Simulation summary

crystal, symmetry, case, experimental value, method, volume [Å³/atom]
AlGaN₂, No. 156, -, -, GGA-PBEsol, 11
TaSbO5, I4mm, at 20 GPa, -, PET-MAD-S 1.6 (machine-learned potential), 15
HfSiO₄, No. 216, -, HfSiO4 (I41/amd): volume = 10.73 Å³/atom (diffraction), LDA, 22
ZnTe, No. 186, P = 2 GPa, ZnTe (F-43m) at ambient pressure: volume = 28.22 Å³/atom (diffraction), PET-MAD-S 1.6+D3(BJ) (machine-learned potential), 27
CdHgPBr, No. 25, uniaxial [010] strain of +1%, -, GGA-PBEsol, 29
W₃Ag₂, No. 69, -, -, GGA-PBEsol, 16
Pd₂SiGe, No. 4, uniaxial [010] strain of -3%, -, GGA-PBE, 16
B₂NP, No. 187, -, -, rVV10, 13
cubic AlN, No. 216, uniaxial [111] strain of -0.75%, unstrained AlN (P63mc): volume = 10.43 Å³/atom (diffraction), PBE+D4, 10
1T-PtS₂, No. 164, -, volume = 18.26 Å³/atom (diffraction), LDA, 17
CoNiCu2, Pmmm, -, -, MACE-MPA-0 (machine-learned potential), 11
Li2NbSbO6, R3, -, -, LDA, 11
IrNiAs, No. 129, -, -, LAK, 14
In₅Ga₃Se₈, No. 156, -, -, rev-vdW-DF2, 28
Cd₃HgSe₄, No. 156, -, -, PET-OMAD-S (machine-learned potential), 28
w-BN, -, +2.4% equibiaxial strain in (0001), unstrained BN (F-43m): volume = 5.91 Å³/atom (diffraction), GGA-PBE, 6